DFT results

[DFT (PBEsol)] layered LiNbO2, -3% axial strain in the [1-100] direction: V/N = 9.2 Å³ per atom; vs observed: unstrained LiNbO2 (P63/mmc): volume 9.66 Å³/atom (diffraction)
[PET-MAD-S 1.6 (machine-learned potential)] Sc3InS6 in Cmc21: V/N = 20.7 Å³ per atom
[rVV10] C14H4S12 in P-1, No. 2, at 2 gigapascals: V/N = 13.8 Å³ per atom; vs observed: C14H4S12 (P-1) at ambient pressure: volume 15.67 Å³/atom (292 K, diffraction)
[DFT (PBEsol)] Pt3AuSn8 in R-3, at 6 GPa: V/N = 22.2 Å³ per atom
[rev-vdW-DF2] GaBi5 in C2/c, No. 15, at 6 gigapascals: V/N = 27.4 Å³ per atom
[DFT (PBEsol)] Cs2NaIrO6 in Fm-3m: V/N = 15.9 Å³ per atom
[DFT (PBEsol)] Pd2AuTl in P42/mmc, No. 131, at 2 gigapascals: V/N = 16.7 Å³ per atom
[rev-vdW-DF2] V2AgTe4 in P3m1, No. 156: V/N = 24.0 Å³ per atom
[DFT (LDA)] CaGeCl4 in C2/m, No. 12: V/N = 24.4 Å³ per atom
[DFT (PBEsol)] CsUO3Br in P21/m, No. 11, +1% axial strain in the [010] direction: V/N = 23.7 Å³ per atom
[PET-MAD-S 1.6 (machine-learned potential)] BeZn5Se2Te4 in P3m1, No. 156: V/N = 25.6 Å³ per atom
[PET-OMat-S+D3(BJ) (machine-learned potential)] BI3 in P63/m, No. 176: V/N = 37.9 Å³ per atom; vs observed: volume 38.96 Å³/atom (diffraction)
[AM05] CsH3Cu2S2O10 in C2/m: V/N = 12.9 Å³ per atom
[DFT (r2SCAN)] Nb3Al2 in P4/mbm, No. 127, at 5 gigapascals: V/N = 16.6 Å³ per atom
[hybrid DFT (HSE06)] Y2Ni3ZnGe4 in P-4m2, No. 115, at 4 gigapascals: V/N = 15.7 Å³ per atom
[SevenNet-l3i5 (machine-learned potential)] ZrCrSb in Pnma, -0.8% uniaxial strain along [010]: V/N = 19.2 Å³ per atom
[PET-OMat-S (machine-learned potential)] TaCu in P4/mmm, No. 123: V/N = 15.1 Å³ per atom
[DFT (PBEsol)] ordered CoAsTe0.75Se0.25 in R3, No. 146: V/N = 16.8 Å³ per atom
[hybrid DFT (HSE06)] YAgAl in Imm2, No. 44: V/N = 21.7 Å³ per atom
[PET-MAD-S 1.6+D3(BJ) (machine-learned potential)] Cu2HgSiS4 in I-42m, No. 121, at 8 gigapascals: V/N = 17.4 Å³ per atom
[HISS+SOC] AgAuNiBi in P3m1, No. 156: V/N = 19.3 Å³ per atom
[DFT (r2SCAN)] Hg2SeTe in I-42m: V/N = 32.5 Å³ per atom
[DFT (LDA)] C18H12N6NiS4 in P-1, No. 2, at 1 gigapascals: V/N = 10.8 Å³ per atom; vs observed: C18H12N6NiS4 (P-1) at ambient pressure: volume 12.39 Å³/atom (15 K, diffraction)
[PET-OMat-S (machine-learned potential)] TaMnGe in P-62m, No. 189: V/N = 14.6 Å³ per atom